Computed values

Compound, Symmetry, Case, experimental value, Functional, Remark, Result
C28H12F4N4O2S2, P-1, external pressure of 1 GPa, "C28H12F4N4O2S2 (P-1) at ambient pressure: volume = 11.58 Å³/atom (298 K, diffraction)", HSE06+D3, -, volume per atom 10.6 A^3/atom
GaInNb4C2, P-6m2, -0.8% equibiaxial strain in (0001), -, r2SCAN, -, DOS within ~0.2 eV of E_F 0.425 states/eV per atom; energy relative to the unstrained structure 1.758 meV atom⁻¹; direction-averaged in-plane stress σ_ip (positive for tension) -2.340 GPa
MoWS3Se, -, "isolated sheet, +1% in-plane uniaxial strain perpendicular to the shortest lattice vector", -, HSE06, doubtful, electron affinity (EA) 4.19 eV
alpha-SnWO4, -, -, "band gap = 1.7 eV (α, orthorhombic)", MS2, -, calculated E_gap 1.36 eV
InBaP, P6_3/mmc, -, -, PBEsol, -, crystal density 5.494 g cm⁻³; mean NN distance 2.949 Å; unit-cell parameter a 4.600 Å; c 9.340 Å; mean distance between the indium site and the 3 closest atoms 2.656 Å
gamma-nickel, -, +1.5% equibiaxial strain in (110), unstrained Ni (Fm-3m): saturation moment per atom = 0.6 μB (bulk value), PBEsol+SOC, -, magnetic moment per atom 0.61 Bohr magnetons per atom
CdZnCsBO3Cl2, R3, external pressure of 1.5 GPa, -, HSE06, -, volume per atom 23.9 A^3/atom
tin(IV) sulfide, -, "isolated sheet, strained +3% along both in-plane axes", -, SCAN, -, electron affinity (EA) 5.34 eV